When Ba3SrAg4Se6 (Cm) (-1.5% biaxial strain in the (100) plane, other dimensions held) is calculated with B3PW91, the calculated min. direct gap is 2.364 eV. When GaAl3As2Sb2 (#115) is calculated with DFT-HSE06, the calculated min. direct gap is 1.523 eV and the hole effective mass (harmonic mean over directions) is 0.201 m0. When WF3 (#12) (+2.4% equibiaxial strain in (001)) is calculated with HISS, the calculated min. direct gap is 1.319 eV. We ran DFT-r2SCAN on Ag2AlBSe4 (#82) and found that its calculated min. direct gap is 1.858 eV. We ran DFT-HSE06 on MgCd5S6 (#8) (-3.6% equibiaxial strain in (010)) and found that its calculated min. direct gap is 2.363 eV. When KRbNa2ZrTe4 (#3) is calculated with DD-RSH-CAM, the calculated min. direct gap is 3.586 eV. Measurements on Ca4Bi6O13 (Amm2) at ambient pressure find a band gap of 2.82 eV (powder, diffuse reflectance). We ran DFT-HSE06 on Ca4Bi6O13 (Amm2) (at 20 GPa) and found that its calculated min. direct gap is 2.648 eV. We ran AM05 on CsLaSTe (#160) and found that its calculated min. direct gap is 2.076 eV. When Mg2CdSn2Te5 (#160) is calculated with DFT-r2SCAN, the calculated min. direct gap is 0.817 eV. We ran HSE06+D3(BJ) on BiAlSb2S6 (#160) and found that its calculated min. direct gap is 1.013 eV and its hole effective mass (harmonic mean over directions) is 0.509 m0. We ran TPSSh on Ba2MgS2Cl2 (#139) and found that its calculated min. direct gap is 3.731 eV. We ran PBEsol+D3(BJ) on CsSrBiBr6 (#149) (+1.6% biaxial (11-20) strain at constant perpendicular cell length) and found that its calculated min. direct gap is 3.643 eV.